{"formula": "Hf0.5Zr0.5O2:Sc (Pca2₁, 12.5% cation-site substitution, 3.12% of O sites vacant for charge balance)", "case": "(001) layer biaxially strained by 0%, one Hf14Zr14Sc4O62 quasirandom cell, no configurational averaging", "xc": "GGA-PBEsol", "remark": "not checked against measurements", "lattice parameter a [Å]": 5.209, "b [Å]": 5.038, "c-axis length [Å]": 5.076}
{"formula": "Hg2Mg", "sg": "I4/mmm", "observed": "a = 3.83, c = 8.781 Å (C11b)", "xc": "RPBE", "lattice parameter a [Å]": 3.995, "unit cell dimension c [Å]": 9.051}
{"formula": "Ru12Sc2P7", "sg": "P-6", "xc": "r²SCAN", "lattice parameter a [Å]": 9.291, "unit cell dimension c [Å]": 3.888}
{"formula": "Hf2Si", "sg": "I4/mcm", "observed": "a = 6.48, c = 5.21 Å (tetragonal)", "xc": "GGA-PBEsol", "lattice parameter a [Å]": 6.5096, "unit cell dimension c [Å]": 5.1461}
{"formula": "GaN in the NaCl (B1) structure containing 4.17% indium on the metal sites", "case": "σ = 0, single SQS configuration, Ga46In2N48", "xc": "LDA", "remark": "not checked against measurements", "lattice parameter a [Å]": 4.203}
{"formula": "polar orthorhombic (Pca21) Hf0.5Zr0.5O2 with Al on 12.5% of the cation sites and Nb on 12.5% of the cation sites", "case": "stress-free, one quasi-random Hf12Zr12Al4Nb4O64 cell", "xc": "r2SCAN+rVV10", "remark": "not checked against measurements", "lattice parameter a [Å]": 5.291, "b [Å]": 4.957, "c-axis length [Å]": 5.025}
{"formula": "zinc blende AlN with In on 16.7% of the cation sites", "case": "stress-free, one quasi-random Al40In8N48 cell", "xc": "LDA", "remark": "not checked against measurements", "lattice parameter a [Å]": 4.438}
{"formula": "planar-constrained hexagonal h-Al0.75Sc0.25N with 16.7% of the cations replaced by Ga", "case": "epitaxial constraint: wurtzite-phase (0001), biaxial strain +3%, single quasirandom configuration, Al28Sc12Ga8N48", "xc": "LDA", "remark": "not checked against measurements", "lattice parameter a [Å]": 3.303, "c-axis length [Å]": 4.359}
{"formula": "AlN in the NaCl (B1) structure containing 4.17% gadolinium on the metal sites", "case": "σ = 0, single SQS configuration, Al46Gd2N48", "xc": "GGA-PBEsol", "remark": "not checked against measurements", "lattice parameter a [Å]": 4.101}
{"formula": "perovskite BaZrO3 with 1 Ca for Ba in 8 formula units", "case": "stress-free, space group Pm, pseudocubic axes a ≤ b ≤ c", "xc": "r2SCAN+rVV10", "remark": "not checked against measurements", "lattice parameter a [Å]": 4.172, "lattice constant b [Å]": 4.177, "cell length c [Å]": 4.191, "V/Z [Å^3]": 73.04, "mean interoctahedral B–X–B bond angle [degrees]": 169.8, "maximum deviation of the cell angles from 90° [degrees]": 0.1}
{"formula": "Ca5Ge3", "sg": "I4/mcm", "observed": "a = 7.716, c = 14.885 Å", "xc": "r²SCAN", "remark": "the structure isn't fully relaxed", "lattice parameter a [Å]": 7.691, "unit cell dimension c [Å]": 14.803}
{"formula": "GaN", "sg": "P63mc", "case": "wurtzite structure, under a constant hydrostatic pressure of 4 GPa", "xc": "GGA-PBEsol", "lattice parameter a [Å]": 3.164, "unit cell dimension c [Å]": 5.156}
{"formula": "GaN in the NaCl (B1) structure containing 4.17% erbium on the metal sites", "case": "σ = 0, single SQS configuration, Ga46Er2N48", "xc": "LDA", "remark": "not checked against measurements", "lattice parameter a [Å]": 4.215}
{"formula": "polar orthorhombic ZrO2 whose cation sites are 6.25% La and 6.25% Gd, with 3.12% of the O sites vacant to compensate", "case": "σ = 0, single SQS configuration, Zr28La2Gd2O62", "xc": "GGA-PBEsol", "remark": "not checked against measurements; the polar phase is strongly distorted", "lattice parameter a [Å]": 5.251, "b [Å]": 5.123, "c-axis length [Å]": 5.157}
{"formula": "δ-SnAu", "observed": "a = 4.32, c = 5.52 Å (NiAs type)", "xc": "GGA-PBEsol", "lattice parameter a [Å]": 4.333, "unit cell dimension c [Å]": 5.552}
{"formula": "Ga0.75Sc0.25N in the NaCl (B1) structure containing 4.17% boron on the metal sites", "case": "σ = 0, single SQS configuration, Ga34Sc12B2N48", "xc": "GGA-PBEsol", "remark": "not checked against measurements", "lattice parameter a [Å]": 4.303}
{"formula": "layered hexagonal phase of AlN containing magnesium at 4.17% and hafnium at 4.17% of the cation sites, constrained to stay flat", "case": "σ = 0, single SQS configuration, Al44Mg2Hf2N48", "xc": "r2SCAN+rVV10", "remark": "not checked against measurements", "lattice parameter a [Å]": 3.320, "c-axis length [Å]": 4.171}
{"formula": "wurtzite AlN co-doped with Be (16.7% of cation sites) and Ti (16.7% of cation sites)", "case": "σ = 0, single SQS configuration, Al32Be8Ti8N48", "xc": "LDA", "remark": "not checked against measurements", "lattice parameter a [Å]": 3.093, "c-axis length [Å]": 4.819}
{"formula": "wurtzite AlN with Mg on 12.5% of the cation sites and Ge on 12.5% of the cation sites", "case": "stress-free, one quasi-random Al36Mg6Ge6N48 cell", "xc": "r²SCAN", "remark": "not checked against measurements", "lattice parameter a [Å]": 3.141, "c-axis length [Å]": 5.034}
{"formula": "cubic rocksalt (B1) AlN with calcium and titanium substituting 12.5% and 12.5% of the cations, respectively", "case": "σ = 0, single SQS configuration, Al36Ca6Ti6N48", "xc": "LDA", "remark": "not checked against measurements", "lattice parameter a [Å]": 4.148}
{"formula": "Cu3Au-type Ir3Sc", "xc": "r²SCAN", "lattice parameter a [Å]": 3.9187}
{"formula": "AlN (wurtzite, P6_3mc)", "case": "(0001) epitaxial film, in-plane biaxial strain -3%", "xc": "GGA-PBEsol", "remark": "not checked against measurements", "lattice parameter a [Å]": 3.020, "c-axis length [Å]": 5.067}
{"formula": "AlN in the NaCl (B1) structure containing 25% gadolinium on the metal sites", "case": "σ = 0, single SQS configuration, Al36Gd12N48", "xc": "r²SCAN", "remark": "not checked against measurements", "lattice parameter a [Å]": 4.397}
{"formula": "Pca2₁ HfO2 with In on 6.25% and Nb on 6.25% of the cation sites", "case": "σ = 0, single SQS configuration, Hf28In2Nb2O64", "xc": "r²SCAN", "remark": "not checked against measurements", "lattice parameter a [Å]": 5.252, "b [Å]": 5.025, "c-axis length [Å]": 5.062}
{"formula": "GaN:Be (layered hexagonal, planarity enforced, Be = 18.8% of cations, compensating V_N = 6.25% of N sites)", "case": "σ = 0, single SQS configuration, Ga39Be9N45", "xc": "GGA-PBEsol", "remark": "not checked against measurements", "lattice parameter a [Å]": 3.280, "c-axis length [Å]": 4.547}
{"formula": "polar orthorhombic (Pca21) ZrO2 with Dy on 18.8% of the cation sites and compensating vacancies on 4.69% of the O sites", "case": "stress-free, one quasi-random Zr26Dy6O61 cell", "xc": "r²SCAN", "remark": "not checked against measurements; the polar phase is strongly distorted; a more distorted form of the stress-free polar phase is lower", "lattice parameter a [Å]": 5.264, "b [Å]": 5.144, "c-axis length [Å]": 5.180}
{"formula": "polar orthorhombic (Pca21) ZrO2", "case": "(111) film at +3% biaxial strain", "xc": "GGA-PBEsol", "remark": "not checked against measurements", "lattice parameter a [Å]": 5.327, "b [Å]": 5.114, "c-axis length [Å]": 5.116}
{"formula": "Heusler SnPd2Sc", "observed": "a = 6.503 Å (diffraction)", "xc": "GGA-PBEsol", "lattice parameter a [Å]": 6.493}
{"formula": "ReTi", "sg": "Pm-3m", "observed": "a = 3.118 Å (diffraction)", "xc": "GGA-PBEsol", "lattice parameter a [Å]": 3.084}
{"formula": "wurtzite GaN co-doped with Ca (4.17% of cation sites) and Ta (2.08% of cation sites)", "case": "σ = 0, single SQS configuration, Ga45Ca2TaN48", "xc": "GGA-PBEsol", "remark": "not checked against measurements", "lattice parameter a [Å]": 3.213, "c-axis length [Å]": 5.213}
{"formula": "wurtzite Al0.67Sc0.33N with Si on 12.5% of the cation sites and compensating vacancies on 4.17% of the cation sites", "case": "stress-free, one quasi-random Al24Sc16Si6N48 cell", "xc": "HSE", "remark": "not checked against measurements", "lattice parameter a [Å]": 3.246, "c-axis length [Å]": 4.986}
{"formula": "rutile TiO2", "case": "(111) film at +1% biaxial strain, space group C2/c, the ideal rutile cell's axes a ≤ b", "xc": "r2SCAN+rVV10", "remark": "not checked against measurements; its symmetry isn't settled", "lattice parameter a [Å]": 4.616, "lattice constant b [Å]": 4.616, "cell length c [Å]": 2.950, "V/Z [Å^3]": 31.42, "maximum deviation of the cell angles from 90° [degrees]": 0.6}